## monoclinic MgZn5O6 (magnesium zinc oxide) [Cm, no. 8], -2% uniaxial deformation along [100]
GGA-PBEsol results
lattice constant a: 11.59 Å
lattice constant b: 3.271 Å
lattice constant c: 7.704 Å
density: 5.251 g/cm³
mean distance to the nearest neighbour: 1.967 Å
shortest distance from Zn to its first shell of neighbours: 1.966 Å

## monoclinic SbPN2Cl4 [Cm, no. 8]
DFT-LDA results
calculated band gap: 2.3 eV

## monoclinic W2Se3S [Cm, no. 8], +0.8% equibiaxial strain in (001)
rev-vdW-DF2 results
energy relative to the unstrained cell: 1.612 meV/atom
mean in-plane stress, positive in tension: 1.826 GPa

## tetragonal VNi2 intermetallic [I4/mmm, no. 139]
GGA-PBE results
formation energy: -0.2 eV per atom

## tetragonal tantalum tetratelluride [P4/mcc, no. 124]
GGA-PBE results
remark: without LO-TO splitting
highest zone-center phonon frequency: 176 cm⁻¹

## trigonal InAlSb2 (indium aluminum antimonide) [P3m1, no. 156], ordered P3m1 structure with 17% unlike-atom pairs
HSE06@PBE results
calculated band gap: 0.9 eV

## K2TeBrF6 [Fm-3m]
r²SCAN results
lattice constant a: 9.811 Å
density: 2.811 g/cm³
mean distance to the nearest neighbour: 2.392 Å
shortest distance from K to its first shell of neighbours: 3.498 Å
longest distance from K to its first shell of neighbours: 3.498 Å

## cubic Pr6Mn23Bi intermetallic [Fm-3m, no. 225]
GGA-PBE results
lattice constant a: 13.03 Å

## Hf5Zr2C7 [I4/mmm]
PET-OMAD-S (machine-learned potential) results
volume: 12 Å³ per atom

## HfPtSi [F-43m]
GGA-PBE results
volume: 19 Å³ per atom
measured: HfPtSi (Pnma): volume = 15.91 Å³/atom (diffraction)

## rhombohedral MgRhP2 (magnesium rhodium phosphide) [R3m, no. 160]
GGA-PBE results
formation energy: -0.2 eV per atom

## MnFe3 [Pm-3m], +0.5% biaxial strain in the (001) plane
MACE-MPA-0 (machine-learned potential) results
volume: 11 Å³ per atom

## SnGe3TeSe3 [Pm], +1.6% biaxial strain in the (001) plane
optB86b-vdW results
calculated band gap: 0.7 eV

## Cu2InAlO5 [P63/mmc]
GGA-PBEsol results
formation energy: -1.4 eV per atom

## ZrMoN2 [P-3m1], -2% uniaxial strain along [1-100]
PBE+SOC results
calculated band gap: 0.0 eV

## rhombohedral In2CS [R3m, no. 160]
GGA-PBEsol results
volume: 21 Å³ per atom

## Rb6ClBr5 [C2/m], +1% biaxial strain in the (100) plane, other dimensions held
r²SCAN results
mean distance to the nearest neighbour: 3.545 Å
shortest distance from Rb to its first shell of neighbours: 3.530 Å
longest distance from Rb to its first shell of neighbours: 4.197 Å

## trigonal TiMoN2 (titanium molybdenum nitride) [P3m1, no. 156]
GGA-PBEsol results
remark: doubtful: it includes the strain energy of another functional's geometry
energy relative to the P63/mmc order: -3.887 meV/atom

## tetragonal tin(IV) fluoride [I4/mmm, no. 139]
PBE+D3(BJ) results
volume: 14 Å³ per atom
measured: volume = 13.01 Å³/atom (diffraction)

## rhombohedral InGaS2 (indium gallium sulfide) [R3m, no. 160]
PBE+D3(BJ) results
remark: without LO-TO splitting
highest zone-center phonon frequency: 323 cm⁻¹

## Mn3AlC [Pm-3m], spins alternating (111) planes
GGA-PBE results
volume: 11 Å³ per atom

## orthorhombic TaW intermetallic [Amm2, no. 38]
GGA-PBE results
density of states within about 0.2 eV of the Fermi level: 0.719 states/eV per atom

## trigonal lanthanum aluminate [P3m1, no. 156], in the unit cell of GdAlO3
PBE+D3(BJ) results
lowest optical phonon at the zone centre (negative if imaginary): 128.2 cm⁻¹

## alpha-Sr3P2O8
DFT-LDA results
lowest optical phonon at the zone centre (negative if imaginary): 55.27 cm⁻¹
mean electronic relative permittivity: 3.238
long-wavelength refractive index (mean over directions): 1.799
birefringence (extraordinary less ordinary index): 0.011